Formula, Space group, Case, Theory, Remark, Result, experiment
B1 lead monoselenide, -, external pressure of 2 GPa, PBEsol, doubtful: the gap is so narrow that the bands may be crossed or inverted, calculated smallest direct gap 0.049 eV, "PbSe (rocksalt, Fm-3m) at ambient pressure: smallest direct gap = 0.29 eV (300 K, direct)"
RuNiSi4 (ruthenium nickel silicide), P4/mmm, -, r2SCAN, -, density of states within about 0.2 eV of the Fermi level 0.345 states/eV per atom; shear modulus (Hill average) 52.45 GPa; Young's modulus (Hill average) 142.7 GPa; elastic constant C11 226.0 GPa; elastic constant C12 117.0 GPa; elastic constant C13 156.3 GPa, -
AlB2-type TiB2, P6/mmm, -, PBE, -, density of states within about 0.4 eV of the Fermi level 0.136 states/eV per atom; shear modulus (Hill average) 256.1 GPa; Young's modulus (Hill average) 575.5 GPa; elastic constant C11 649.9 GPa; elastic constant C12 69.88 GPa; elastic constant C13 106.0 GPa, "shear modulus = 263 GPa (isotropic average), Young's modulus = 551 GPa (298 K), C11 = 690 GPa (hexagonal, single crystal, 298 K), C12 = 48.98 GPa (single crystal, 300 K), C13 = 93 GPa (single crystal, dynamic resonance)"
LiNbO3, P63, -, PBEsol, -, volume 9.9 Å³/atom, LiNbO3 (R3c): volume = 10.62 Å³/atom (diffraction)